Calculated properties

| compound | space group | functional | result | experiment |
|---|---|---|---|---|
| AlB2-type ScB2 | - | LAK | lattice parameter a 3.151 Å; lattice parameter c 3.540 Å | a = 3.142, c = 3.508 Å (single crystal, 213 K, single-crystal X-ray diffraction) |
| tetragonal KBH4 | - | HSEsol | lattice parameter a 4.638 Å; lattice parameter c 6.511 Å | a = 4.684, c = 6.571 Å (low-temperature tetragonal, below 197 K) |
| MnTiO3-I | - | r2SCAN0 | lattice parameter a 5.107 Å; lattice parameter c 14.226 Å | a = 5.137 Å (ilmenite, 298 K) |
| Tb4GaSbS9 | Aea2 | B3LYP | lattice parameter a 13.701 Å; b 14.212 Å; lattice parameter c 14.473 Å | a = 13.53, b = 13.85, c = 14.05 Å (293 K, diffraction, on the paper's own axes) |